{"compound": "monoclinic GaAlO3", "system": "neutral vacancy on the Ga sublattice (VGa), calculated in a cell of 30 atoms", "method": "PBE", "net μ_spin per cell [Bohr magnetons]": 2.999, "maximum site-projected spin moment [Bohr magnetons]": 0.495}
{"compound": "InS", "space_group": "P63/mmc", "method": "PET-OMat-S+D3(BJ) (machine-learned potential)", "volume per atom [Å³/atom]": 26.3, "measured": "InS (Pnnm): volume = 23.29 Å³/atom (diffraction)"}
{"compound": "orthorhombic Ta2SiGe", "space_group": "Imm2, No. 44", "system": "neutral Si self-interstitial (Si_i), calculated in a cell of 32 atoms", "method": "vdW-DF-C09", "electronic DOS in a window of about ±0.4 eV centered on the Fermi energy [states/eV per atom]": 0.452}
{"compound": "(110) B2 YCu surface", "system": "d_slab = 14.5 Å", "method": "PBE", "WF [eV]": 3.24}
{"compound": "(111) L12 Au3Ni surface", "system": "d_slab = 4.6 Å", "method": "PBE", "remark": "doubtful: it includes the strain energy of another functional's geometry", "surface energy [J/m²]": 0.83}
{"compound": "trigonal NbMoN2", "space_group": "P3m1, No. 156", "method": "PBE", "length of lattice vector a [Å]": 2.901, "unit-cell parameter c [Å]": 11.52}
{"compound": "rhombohedral Au4ZnCd3", "space_group": "R-3m, No. 166", "method": "PBEsol", "electronic DOS in a window of about ±0.4 eV centered on the Fermi energy [states/eV per atom]": 0.305}
{"compound": "Rh2O3(II)-type In2O3", "method": "PBE", "length of lattice vector a [Å]": 8.068, "lattice constant b [Å]": 5.575, "unit-cell parameter c [Å]": 5.666, "ρ_calc [g/cm³]": 7.236, "average nearest-neighbor distance [Å]": 2.163, "separation of the closest pair of atoms [Å]": 2.157, "measured": "a = 7.929, b = 5.482, c = 5.59 Å (powder, on the paper's own axes); In2O3 (D5_3, Ia-3): density = 7.179 g/cm³"}
{"compound": "monoclinic ZrSnS4", "space_group": "P2/m, No. 10", "system": "sheet, layer count 2", "method": "HSE06", "computed E_g^dir [eV]": 1.770}
{"compound": "rhombohedral KPt2S3", "space_group": "R-3m, No. 166", "system": "neutral Pt on the S site (PtS), 24-atom simulation cell, with respect to the elemental phases", "method": "PBEsol", "defect formation enthalpy ΔH_f [eV]": 2.86}
{"compound": "monoclinic BiSb3SeTe5", "space_group": "Cm, No. 8", "system": "neutral interstitial Li atom (Li_i), calculated in a cell of 30 atoms", "method": "PBE", "computed energy gap between occupied and unoccupied states [eV]": 0.000}
{"compound": "trigonal MgYAg", "space_group": "P31m, No. 157", "system": "Au substitutional on Ag (AuAg) (9-fold site), on 1 of 9 sublattice sites", "method": "rSCAN", "remark": "doubtful: it includes the strain energy of another functional's geometry", "energy of substitution [eV]": -1.39}